DFT results

## Ta3HfP2 (#107)
PET-OMAD-S (machine-learned potential) results
remark: without LO-TO splitting
highest-frequency Γ mode without LO–TO splitting: 382 cm-1

## Sn2AgMgSr (#119), +1.5% strain applied along the [001] axis
r2SCAN results
electronic DOS in a window of about ±0.2 eV centered on the Fermi energy: 0.214 states/eV per atom
E(ε) − E(0): 1.563 meV atom⁻¹
uniaxial normal stress (compression negative): 1.255 GPa

## AlH3 (#71)
LDA results
E_f: -0.09 eV/atom
experiment: AlH3 (R-3c): formation enthalpy -11.4 kJ/mol (powder, calorimetry)

## delafossite CuYO2 (#166), -1% isotropic strain within the (11-20) plane
DD-RSH-CAM+SOC results
calculated bandgap: 4.85 eV
experiment: unstrained CuYO2 (phase not stated): optical gap 3.5 eV

## In2AlGaB2As6 (P1)
r2SCAN results
remark: without LO-TO splitting
highest-frequency Γ mode without LO–TO splitting: 610 cm-1

## GaZn3Sc4 (#166)
r2SCAN results
electron-phonon resistivity at 300 K: 26.2 micro-ohm cm

## CdKCsO2 (#12)
PBEsol results
cell volume per atom: 21.5 A^3/atom

## ordered Cd0.25Zn0.75Te (#160)
revM06 results
calculated bandgap: 3.32 eV

## ordered In0.75Al0.25P0.5As0.5 (#156), -4.5% strain applied along the [1-100] axis
LDA results
E(ε) − E(0): 14.19 meV atom⁻¹
uniaxial normal stress (compression negative): -3.947 GPa

## MnCu2I4 (#121), fixed Cu2CoI4 cell
HSE06 results
maximum atom-resolved spin moment: 4.622 μB

## WOCl4 (#79)
rVV10 results
remark: without LO-TO splitting
highest-frequency Γ mode without LO–TO splitting: 770 cm-1

## TiNH (#216)
BLYP results
remark: without LO-TO splitting
highest-frequency Γ mode without LO–TO splitting: 1040 cm-1